DFT results

compound & space group & case & theory & remark & result & observed \\
\hline
Pb$_3$GeO$_4$ & I4mm & - & HSE06 & - & volume 19.9 Å³/atom & - \\
Sr$_2$SbBr & R-3m & - & PBEsol & - & calculated band gap 0.95 eV & - \\
silicon dioxide (SiO$_2$) & C2 & uniaxial [100] strain of +0.75% & r2SCAN & - & volume 17.1 Å³/atom & unstrained SiO2 (P3221): volume = 12.57 Å³/atom (diffraction) \\
GaAl$_3$N$_4$ & P-43m & under an applied pressure of 10 GPa & PBEsol & - & lowest optical phonon at the zone centre (negative if imaginary) 243.3 cm⁻¹; mean lattice thermal conductivity at 300 K 147.5 W/(m K); mean lattice thermal conductivity at 300 K with a single isotope of each element 156.1 W/(m K) & - \\
BaCu$_2$AsP & I4mm & - & LDA & - & volume 18.6 Å³/atom & - \\
Cu$_2$CdGeS$_2$Se$_2$ & Fmm2 & -1.2% biaxial strain parallel to (001) & PET-OMAD-S (machine-learned potential) & - & lowest optical phonon at the zone centre (negative if imaginary) 49.88 cm⁻¹ & - \\
Be$_2$Hg$_2$STe$_3$ & Pmm2 & -3% biaxial strain parallel to (001) & r2SCAN & without LO-TO splitting & top optical phonon 510 cm-1 & - \\
Pd2Si & Immm & - & rVV10 & - & energy of formation -0.41 eV/atom & Pd2Si (P-62m): formation enthalpy = -240 kJ/mol (298 K) \\
Zr$_3$S$_2$Se$_2$Te$_2$ & C2/m & - & rVV10 & - & energy of formation -1.27 eV/atom & - \\
Pd$_2$AuAl & P4/mmm & - & PBEsol & - & phonon-limited resistivity at 300 K 5.8 μΩ cm & - \\
Cs3Rb5Te4 & Pm & - & LDA & doubtful: it includes the strain energy of another functional's geometry & energy of formation -1.00 eV/atom & - \\
ScNb$_2$B$_6$ & P6/mmm & - & PBEsol & - & bulk modulus 271 GPa & - \\
BaInGe & P3m1 & - & revTPSS & doubtful: it includes the strain energy of another functional's geometry & energy of formation -0.51 eV/atom & - \\
Pb$_2$GeSi$_9$ & P3m1 & - & HSE06 & - & density of states within about 0.4 eV of the Fermi level 0.124 states/eV per atom; shear modulus (Hill average) 44.63 GPa; Young's modulus (Hill average) 111.9 GPa; elastic constant C11 136.9 GPa; elastic constant C12 52.69 GPa; elastic constant C13 33.21 GPa & - \\
Pd$_5$Ag & P4/mmm & - & SCAN & - & density of states within about 0.2 eV of the Fermi level 1.529 states/eV per atom & - \\
LiAg$_2$AlF$_6$ & Fm-3m & - & PBEsol & - & volume 11.1 Å³/atom & - \\
GePb2Te3 & P-3m1 & at 2 GPa & HSE06 & - & volume 30.5 Å³/atom & - \\
HfMo3C2N2 & P3m1 & - & PBEsol & - & elastic constant C33 735.9 GPa; elastic constant C44 241.9 GPa; Poisson's ratio (Hill average) 0.233; longitudinal speed of sound in a polycrystal 7.762 km/s; transverse speed of sound in a polycrystal 4.578 km/s; elastic Debye temperature 689.3 K & - \\
HfSnPt$_2$Se$_8$ & P2/m & uniaxial [100] strain of +1.2% & rVV10 & - & volume 24.4 Å³/atom & - \\
Sr4PBiO & I4mm & - & PBEsol & without LO-TO splitting & top optical phonon 317 cm-1 & - \\
t-hafnia & - & - & Hartree-Fock & - & calculated band gap 14.96 eV & HfO2 (phase not stated): band gap = 6.0 eV \\
Nb9Fe2Ru & C2/m & +1% biaxial strain in the (001) plane & HSE06 & - & calculated band gap 0.00 eV & - \\
Sr$_2$HfS$_4$ & I4/mmm & - & LDA & - & volume 24.5 Å³/atom & - \\
AgIn$_2$Ga$_3$S$_4$Se$_4$ & P2 & - & BLYP & - & energy of mixing from AgIn5S4Se4 and AgGa5S4Se4 in the P-42m structure 9.101 meV/atom & - \\